Ga3In2As4Sb [Imm2] by PBEsol => lowest Γ-point phonon frequency excluding acoustic modes (imaginary reported as negative) 34.38 cm⁻¹
Ta2CAs [R3m] by PET-MAD-S 1.6 (machine-learned potential) => V/N 14 A^3/atom
Ti3NbN4 [I4/mmm] by PET-OMAD-S (machine-learned potential) => V/N 10 A^3/atom
Ca2MgNBi [P4/mmm] by vdW-DF => formation energy from the elements -1.0 eV atom⁻¹
VScO4 [Cmcm] by PBEsol => bulk modulus K 88 GPa [measured: VScO4 (zircon, I41/amd): bulk modulus 178 GPa (300 K, high-pressure powder XRD)]
CaAg2Ge2 [I4/mmm], on the lattice of CaNi2Ge2 by PBEsol => phonon-limited basal-plane resistivity at room temperature 7.942 μΩ cm, ρph(300 K) along c 5.411 μΩ cm, electron-phonon interaction constant lambda 0.215, electron mean free path at room temperature 20.15 nm
GaPSSe3 [P1], (001) in-plane biaxial strain of +1.5% by r²SCAN => static dielectric constant 9
ZnCu2Au [I-4m2] by PBEsol => DOS within ~0.2 eV of EF 0.294 states/eV per atom, ⟨vF⟩ 10.98 10⁵ m/s, modulus of rigidity (Hill average) 39.47 GPa, VRH Young's modulus 109.2 GPa, elastic constant C11 180.4 GPa, elastic constant C12 146.1 GPa
Ga2CuNaO4 [P-6m2] by r²SCAN => lowest Γ-point phonon frequency excluding acoustic modes (imaginary reported as negative) -144.4 cm⁻¹
In2Sb [P63/mmc] by HSE06 (remark: without LO-TO splitting) => ω_max(Γ) 113 cm⁻¹
ZnMgO2 [I41/amd], at p = 5 GPa by PBEsol => V/N 9 A^3/atom
BaMg2P2 [I4/mmm] by PBEsol => V/N 23 A^3/atom
SnSrSc2O6 [R3] by SevenNet-0 (machine-learned potential) => V/N 13 A^3/atom
Sn4Te4SeS [P2/m] by r²SCAN (remark: doubtful: it includes the strain energy of another functional's geometry) => formation energy from the elements -0.3 eV atom⁻¹
GaCuBeTe3 [Cm] by PBEsol (remark: doubtful) => static dielectric constant 13
AlTlPAs [P-4m2] by MN12-SX => calculated minimum direct energy gap 0.867 eV